1. Hf5Co4Pd in No. 123, neutral Pd_Hf (site 1 of 3), 40 atoms per supercell: r²SCAN mean radial displacement of the defect's first coordination shell (positive outward) 0.083 Å, maximum host-atom displacement Δr_max 0.228 Å
2. LiSc2RuO6 in No. 14, Ti_Sc, 1-in-8 replacement: PET-OMat-S (machine-learned potential) (remark: not the ground state) substitutional energy 0.46 eV
3. YTeBr in Pmmn, sheet, 2 layers: LDA cleavage energy 0.20 J m⁻²
4. CuBSSe in Cc: BEEF-vdW electron effective mass 0.44 m_e
5. TiMnRhCo in No. 216, (110)-oriented surface, 4.2 Å thick layer: r²SCAN (remark: doubtful: it includes the strain energy of another functional's geometry) E_surf 2.25 J m⁻²
6. Nb5Si3 in P63/mcm, Gd substituting for Nb (8-fold site), 1 in 20: HISS mean density of states in a window of roughly ±0.4 eV centred on E_F 0.488 states/eV per atom, degree of spin polarisation around E_F 2.06 %, total spin magnetic moment of the cell 4.553 μ_B, maximum site-projected spin moment 7.045 μ_B
7. Ge3Se4 in No. 12, (010)-oriented surface, 5.6 Å thick layer: r2SCAN+SOC IP 4.75 eV
8. Ca2IrPtSn4 in No. 38: r2SCAN+SOC calculated band-gap energy 0.00 eV
9. rutile vanadium dioxide: GGA-PBEsol magnetic moment per atom 0.33 μB per atom
10. LaPdIn2 in No. 63, (001)-oriented surface, 7.5 Å thick layer: r2SCAN+D3(BJ)+SOC mean density of states in a window of roughly ±0.2 eV centred on E_F 0.763 states/eV per atom
11. VRh5, (010) film, about 11 Å thick, with Ir for the outermost Rh: optB88-vdW mean density of states in a window of roughly ±0.2 eV centred on E_F 0.981 states/eV per atom
12. Mg2CrAl3S8 in No. 166, neutral Mg_Al, 28 atoms per supercell: HSE calculated largest spacing between adjacent energy levels near the Fermi level 2.112 eV, calculated E_LUMO − E_HOMO 0.000 eV, total spin magnetic moment of the cell 5 μ_B, maximum site-projected spin moment 2.991 μ_B
13. AgBS2, (100) film, around 13 Å in thickness, indices relative to the ordered structure's axes, outermost S exchanged for O: SCAN+rVV10 calculated band-gap energy 1.67 eV
14. D011 nickel trialuminide, (001)-oriented surface, 12.0 Å thick layer: r²SCAN work function Φ 4.24 eV
15. La2ZnO2 in No. 139: HSE mean density of states in a window of roughly ±0.4 eV centred on E_F 0.373 states/eV per atom
16. Sc4Nb6Ge5As in No. 1, middle one of the dopant pairs: SG4 (remark: doubtful: it includes the strain energy of another functional's geometry) pair interaction energy E_int (negative values indicate attraction) -0.030 eV
17. LaIr2PdAl4 in R-3m: HISS mean density of states in a window of roughly ±0.2 eV centred on E_F 0.296 states/eV per atom
18. Ca2RhNi3Sb4 in No. 115: r²SCAN length of lattice vector a 4.447 Å, c 10.16 Å
19. ordered RbAl0.75In0.25BiH in No. 156: PBEsol+D3(BJ) (remark: doubtful: it includes the strain energy of another functional's geometry) energy of mixing ΔE_mix (reference states: RbInBiH and RbAlBiH, both in space group P3m1) 0.213 meV per atom
20. hexagonal LiO in P63/mmc, Be substituting for Li (site 2 of 2), 1 in 16: r²SCAN (remark: doubtful) calculated largest spacing between adjacent energy levels near the Fermi level 1.857 eV, calculated E_LUMO − E_HOMO 1.072 eV; vs expt.: undoped LiO (P63/mmc): optical gap 3.0 eV (powder, 295 K, UV/Vis diffuse reflectance)
21. GaSF, sheet: AM05 (remark: doubtful) electron affinity χ 3.18 eV
22. δ3-molybdenum mononitride, Cr_Mo (site 1 of 2), 1-in-16 replacement: GGA-PBEsol mean density of states in a window of roughly ±0.4 eV centred on E_F 0.426 states/eV per atom
23. YAl3O6, (100) film, about 10 Å thick (on the ordered crystal's own axes), with Sc for the outermost Al: GGA-PBEsol ⟨d_NN⟩ 1.847 Å, distance between the outermost atomic planes 9.240 Å, distance from a substituted site to the nearest host atom in the film 1.813 Å
24. MgSn2O3 in No. 59, neutral V_Sn, relative to the pure elements, supercell of 24 atoms: r2SCAN+D3(BJ) (remark: doubtful) formation energy 2.32 eV